WIrNi<sub>4</sub> in No. 216, -1.5% biaxial strain parallel to (001) by LAK -> DOS within ~0.2 eV of E<sub>F</sub> 1.002 states/eV per atom
MgZrIrAl in No. 216 by r²SCAN -> average electron effective mass 1.25 m_e
RbLiHgTe<sub>2</sub> in No. 119 by DFT-LDA -> cell volume per atom 29.4 Å^3/atom
TiWMo2Co12 in No. 187 by EAM (force field) -> lowest Γ-point phonon frequency excluding acoustic modes (imaginary reported as negative) -66.07 cm^-1
CoLa2MnO6 in R-3 by r²SCAN -> cell volume per atom 11.6 Å^3/atom
Sr4PbO5 in I4/mmm by r²SCAN -> crystallographic density D<sub>x</sub> 6.103 g/cm^3, mean distance to the closest neighbouring atom 2.567 angstrom, a 3.663 angstrom, c-axis lattice parameter 25.86 angstrom, O-site bond length averaged over the 6 nearest neighbours 2.589 angstrom
LiNbIrAl in P-42m, -0.8% biaxial strain in the (100) plane by r²SCAN -> calculated band gap E<sub>g</sub> 0.00 eV
CdSn<sub>5</sub>O<sub>6</sub>, 2D slab, +1.6% equibiaxial in-plane strain by r²SCAN -> mean distance to the closest neighbouring atom 2.169 angstrom, height difference Δz between the highest and lowest atoms 2.328 angstrom, shortest Cd nearest-neighbour distance 2.191 angstrom, d<sub>max</sub> from Cd to its first coordination shell 2.215 angstrom
SrPd<sub>2</sub>In in No. 194 by GGA-PBEsol -> DOS within ~0.2 eV of E<sub>F</sub> 0.475 states/eV per atom
γ-MoC in P-6m2, +5.4% shear strain between [0001] and [11-20] by HSE -> DOS within ~0.2 eV of E<sub>F</sub> 0.160 states/eV per atom, mean Fermi velocity ⟨v<sub>F</sub>⟩ 6.386 10⁵ m/s, strain energy E<sub>s</sub> 27.39 meV/atom, σ<sub>shear</sub> 15.91 GPa
Ga<sub>3</sub>Se<sub>2</sub> in No. 166 by MS1 -> cell volume per atom 21.3 Å^3/atom
MgZn2HgSe4 in Fmm2 by HSE -> crystallographic density D<sub>x</sub> 5.493 g/cm^3, mean distance to the closest neighbouring atom 2.515 angstrom
LiPt<sub>2</sub> in No. 227 by SevenNet-0 (machine-learned potential) -> formation energy per atom -0.43 eV/atom
WC-type MoN in P-6m2 by MS2 -> cell volume per atom 10.0 Å^3/atom; vs experiment: MoN (P63mc): volume 10.01 Å³/atom (diffraction)
MoTlOCl4 in C2 by rev-vdW-DF2 -> max. atomic spin moment m<sub>s</sub> 0.769 μB
Cr<sub>2</sub>NiCu in No. 123 by SCAN+rVV10 (remark: doubtful: it includes the strain energy of another functional's geometry) -> formation energy per atom 0.18 eV/atom